Calculated properties

DFT (PBEsol) predicts that B2 TiRu [Pm-3m] has a volume of 14 Å³ per atom. As measured, TiRu (Pm-3m) has a volume of 14.47 Å³/atom (diffraction).
DFT (PBE) predicts that TiMoN2 [P-3m1] (at 15 GPa) has an electronic density of states near the Fermi level (within about 0.2 eV) of 0.264 states/eV per atom.
DFT (PBEsol) predicts that C15 Laves phase BaPd2 [Fd-3m] (+1.6% biaxial strain in the (001) plane) has a volume of 21 Å³ per atom.
DFT-LDA gives SnSi7C8 [Cm] (-3% uniaxial strain along [001]) a calculated minimum direct energy gap of 1.592 eV.
DFT-LDA predicts that CaZn2Sb2 [P-3m1] (+3% biaxial strain in the (0001) plane, other dimensions held) has an electronic density of states near the Fermi level (within about 0.2 eV) of 0.078 states/eV per atom, an E_strained − E_unstrained of 17.14 meV/atom and an avg. in-plane stress (+ = tension) of 3.699 GPa.
PET-MAD-S 1.6 (machine-learned potential) gives Be4CdSSe4 [Imm2, No. 44] a volume of 19 Å³ per atom.
DFT (PBE) gives a two-dimensional crystal of butter of antimony (remark: doubtful) an orientationally averaged effective hole mass (harmonic average) of 3.700 m0.
PBE+D3(BJ) predicts that GeSiO4 [P21] has a calculated VBM–CBM gap of 4.2 eV.
MACE-MPA-0 (machine-learned potential) gives zinc telluride ((001) biaxial strain, ε = +0.75%) a volume of 30 Å³ per atom. In the lab, unstrained ZnTe (F-43m) shows a volume of 28.08 Å³/atom (diffraction).
DFT (r2SCAN) gives Ag3In3Bi2 [Pmm2] (at 4 GPa) an electronic density of states near the Fermi level (within about 0.2 eV) of 0.351 states/eV per atom.
MACE-MPA-0 (machine-learned potential) predicts that ordered Mg0.5Cd0.25Zn0.25O [P4/mmm, No. 123] ((110) biaxial strain, ε = -2%) has a frequency of the lowest Γ-point optical mode (negative values denote imaginary frequencies) of 98.81 cm^-1.
PBE+D3 gives ordered InSe0.5S0.5 [P-6m2, No. 187] (P-6m2-ordered, unlike-pair fraction 0%) (remark: doubtful: it includes the strain energy of another functional's geometry) a ΔH_f of -0.6 eV/atom.
DFT-LDA predicts that SnPbO2 [R3m, No. 160] ((0001) biaxial strain, ε_∥ = +3%, ε_⊥ = 0) has an E_strained − E_unstrained of 15.99 meV/atom and an avg. in-plane stress (+ = tension) of 4.553 GPa.
DFT (r2SCAN) predicts that ordered MgGe0.5Sn0.5O3 [Cc, No. 9] ((100) biaxial strain, ε = +1%) has a longest Ge–neighbour distance in the first coordination sphere of 1.807 Å and an out-of-plane strain normal to (100) of -0.636 %.
DFT (PBEsol) predicts that ordered ZnSe0.25Te0.75 [R3m, No. 160] has an orientationally averaged effective hole mass (harmonic average) of 0.185 m0.
PW91 gives Ir6ZrGe3Si3 [P-6m2, No. 187] an electronic density of states near the Fermi level (within about 0.4 eV) of 0.272 states/eV per atom.